[PBEsol] PdAuGe2 [Pmn21, #31]: heat of formation = -0.2 eV atom⁻¹
[PET-OMAD-S (machine-learned potential)] MgGaTe2I [P2/m, #10] (remark: without LO-TO splitting): ω_max(Γ) = 253 1/cm
[PBE] SrIn2Ag [P4/mmm, #123], +1.5% axial strain in the [100] direction: average DOS within approximately ±0.2 eV of the Fermi level = 0.373 states/eV per atom, mean Fermi velocity ⟨vF⟩ = 6.759 10⁵ m/s, uniaxial stress (+ tensile, − compressive) = 0.628 GPa
[PBE+U] EuFe3Al2 [P6/mmm]: atomic volume = 16 Å³/atom
[PBE] TiCuAl2 [R3m, #160]: out-of-plane (c-axis) ρλ product = 29.76 10⁻¹⁶ Ω m²
[PBE0@PBE] thortveitite-type Lu2Si2O7, +2.4% [100] uniaxial strain, lateral dimensions fixed: computed direct gap Eg,dir = 7.272 eV [expt.: unstrained Lu2Si2O7 (C2/m): optical gap = 7.15 eV (10 K, exciton peak in synchrotron VUV luminescence excitation)]
[PBEsol] cubic AlP (remark: without LO-TO splitting): ω_max(Γ) = 435 1/cm [expt.: zone-centre TO phonon = 54.5 meV (zincblende)]
[PBE] Ta2WPtSi4 [Pm], -1.5% uniaxial strain along [010]: maximum first-shell W–neighbour separation r_max = 2.632 Å, average transverse strain = 0.728 %
[rigid-ion Morse (force field)] GeSi2O6 [C222, #21], (001) biaxial strain, ε∥ = -2.25%, ε⊥ = 0: ΔE vs. the undeformed cell = 12.95 meV atom⁻¹, avg. in-plane stress (+ = tension) = -6.412 GPa
[PET-OMat-S (machine-learned potential)] ordered Sn1.5Ge0.5C [Pm, #6]: min. optical phonon freq. at Γ (imag. as negative) = 43.48 1/cm
[GFN1-xTB (tight binding)] CoNiSi4 [P4/mmm, #123], -2% axial strain in the [001] direction (remark: without LO-TO splitting): ω_max(Γ) = 352 1/cm
[r2SCAN+SOC] Sc2GaAlN4 [P4/mmm]: bulk elastic modulus = 219 GPa
[PBE+U] BaSr2Cr3O9 [P1]: largest on-site spin moment = 2.130 μB
[PBEsol] CrP [P63/mmc], on the lattice of CrAs: average DOS within approximately ±0.2 eV of the Fermi level = 0.636 states/eV per atom, spin polarization near the Fermi level = 26.25 %, largest on-site spin moment = 2.356 μB
[PBEsol] BaBi2Te4, atomically thin sheet: electron effective mass = 0.11 m₀
[r2SCAN] B2 IrAl (remark: doubtful): average DOS within approximately ±0.2 eV of the Fermi level = 0.233 states/eV per atom